Re-Ga compound Re3Ga (#63) | SCAN | average DOS within approximately ±0.2 eV of the Fermi level 0.521 states/eV per atom
Ni-Cu-Al compound NiCu2Al (#65) | EAM (force field) (remark: doubtful: it relaxed to a cell whose proportions differ from the given one's by over 8%) | volume 12.8 Å3/atom
ordered RbBr0.5I0.5 (#123) | GW (G0W0@PBE) | theoretical lowest direct bandgap 5.377 eV
Co-Ga-Sn compound CoGaSn (#107) | DFT (PBEsol) | volume 16.8 Å3/atom
tetragonal LaVO4, biaxial ε_∥ = +1%, (100) plane | DFT (PBE) | theoretical energy gap 2.95 eV; vs measured: unstrained LaVO4 (monoclinic monazite, P21/c): band gap 3.4 eV (powder, 300 K, diffuse reflectance)
HfSn2SiO8 (P3m1) | DFT (r2SCAN) | theoretical energy gap 3.53 eV
Ba2InNbO6 (Amm2) | DFT (PBE) | volume 15.2 Å3/atom
FeSb (Cmcm), -2.4% biaxial strain in the (001) plane, other dimensions held | DFT (PBEsol) | total magnetic moment per atom 0.00 Bohr magnetons per atom
MgCo2O4 (Pmmn), -3.6% biaxial strain in the (100) plane | DFT (r2SCAN) | volume 9.0 Å3/atom
yttrium aluminum oxide YAlO3 (#167), uniaxially strained by -1.2% along [0001] | DFT (PBE) | strain energy per atom 1.494 meV per atom | uniaxial stress σ (positive in tension) -3.861 GPa
indium iodide InI, ultrathin sheet | DFT (PBE) | ionization potential (IP) 4.88 eV
Zr3CN2 (P-3m1) | DFT (PBE) | crystal density 6.962 g/cm3 | unit-cell edge length a 3.283 Å | average distance from the Zr site to its 6 nearest neighbors 2.319 Å
rock-salt CsBr, at p = 1 GPa | DFT (PBEsol) | static k value 5.2; vs measured: CsBr (CsCl structure, Pm-3m) at ambient pressure: static permittivity 6.57 (200 K)
hafnium niobium oxide HfNb3O8 (#47), biaxial ε_∥ = +1.6%, (001) plane | DFT (r2SCAN) | volume 12.3 Å3/atom
cubic BaF2 (Fm-3m) | GW (G0W0@PBE) | theoretical energy gap 9.43 eV; vs measured: band gap 10.5 eV
ordered Zr0.5Ti0.5S2 (#115) | GFN1-xTB (tight binding) | theoretical energy gap 0.00 eV
Ni3NCl3 (Pm-3m) | PET-OMat-S (machine-learned potential) | formation energy 0.06 eV atom⁻¹
titanium cobalt nickel silicide Ti4CoNi3Si4 (#6) | MACE-MPA-0 (machine-learned potential) (remark: without LO-TO splitting) | highest-frequency Γ mode without LO–TO splitting 395 cm^-1
GaAlO3 (R-3), R-3 order with 38% unlike pairs | DFT (PBEsol) | crystal density 5.256 g/cm3 | avg. NN distance r_NN 1.878 Å | unit-cell edge length a 4.888 Å | c 26.51 Å
hafnium niobium chromium nitride HfNbCrN3 (#156), uniaxially strained by -1% along [0001] | DFT (PBEsol) | volume 10.1 Å3/atom
Ga3AlAs4 (Cm), +1% biaxial strain in the (001) plane | DFT (PBEsol) | theoretical energy gap 0.54 eV; vs measured: Ga0.75Al0.25As (alloy, F-43m): band gap 1.81 eV (film, 300 K, direct, reflectivity)
lanthanum lutetium aluminum oxide LaLuAl2O6 (#155) | hybrid DFT (HSE06) | theoretical energy gap 6.67 eV
Ca3AsSb (#25) | DFT (LDA) (remark: doubtful) | hole eff. mass (directional harmonic avg.) 0.643 m₀
Ag-Co-Sn compound Ag2CoSn (#225) | DFT (PBE) (remark: doubtful: the run may have ended in a false, metastable or unconverged electronic or spin state) | total magnetic moment per atom 0.41 Bohr magnetons per atom